Calculations on the (010) surface of Rb4IrO4 (C2/m) (6.5 Å film) with r²SCAN (remark: doubtful: two programs disagree under PBEsol) yield an electron affinity of 0.52 eV.

With LDA, we obtain for a monoclinic Pd5Se(100) slab (C2/m) (3.8 Å slab) an electronic DOS in a window of about ±0.2 eV centered on the Fermi energy of 1.485 states/eV per atom.

With optPBE-vdW, we obtain for Ni2SiO4 (Fd-3m) a largest local magnetic moment (spin contribution) of 1.569 μ_B. Measurements on Ni2SiO4 (Pnma) find an ordered moment of 2.03 μB (for Ni, 2 K, neutron powder diffraction).

With r²SCAN, we obtain for the Sb(Ga) defect in SC16 GaAs (1 out of 32) a ΔE_sub of 1.35 eV.

With r²SCAN, we obtain for the Hg(In) defect in monoclinic InRbCs2I4 (P2/m) (1 out of 4) a total spin magnetic moment of the cell of 1 μ_B and a largest local magnetic moment (spin contribution) of 0.448 μ_B.

Calculations on the Ag(In) defect in rock-salt InN (Fm-3m) (1 out of 16) with r²SCAN yield a theoretical energy of the lowest unoccupied state relative to the highest occupied state of 0.000 eV.

With GGA-PBEsol, we obtain for the (100) surface of CdZnS2 (P-4m2) (5.9 Å film) an electron affinity of 3.93 eV.

Calculations on tetragonal Al2AgCo (I-4m2) with EAM (force field) (remark: doubtful: it relaxed to a cell whose proportions differ from the given one's by over 8%) yield a softest optical mode frequency at q = 0 (negative if unstable) of 148.5 1/cm.

Calculations on a tetragonal Ni2RhSc3(110) slab (P4/mmm) (6.6 Å slab) with r²SCAN yield a workfunction of 3.82 eV.

With GGA-PBEsol, we obtain for a (110)-oriented film of Al3Ni2Mn (thickness ≈ 8 Å) a workfunction of 4.75 eV.

With WC, we obtain for an orthorhombic HfSc4Y(110) slab (Amm2) (8.3 Å slab) an electronic DOS in a window of about ±0.2 eV centered on the Fermi energy of 1.898 states/eV per atom.

Calculations on a 2D slab of ordered MoS0.5Se1.5 with HSE (remark: doubtful) yield an electron affinity of 3.99 eV.

Calculations on a monoclinic Mo8Ti(100) slab (C2/m) (6.0 Å slab) with r²SCAN yield a surface energy per unit area of 3.33 J m⁻².

Calculations on a tetragonal ordered Ga0.2Al0.8P0.4As0.6(100) slab (I-4m2) (4.0 Å slab) with GGA-PBEsol yield an ionization potential of 5.61 eV.

Calculations on triclinic ordered Sc2Si0.5Ge1.5O7 (P1) with rigid-ion Morse (force field) yield a S-wave velocity of the polycrystalline material of 4.139 km/s and a θD from elastic constants of 596.1 K.

Calculations on a rhombohedral Ti2Se3(10-11) slab (R-3c) (5.2 Å slab) with HSE (remark: doubtful: it includes the strain energy of another functional's geometry) yield a surface energy per unit area of 0.43 J m⁻².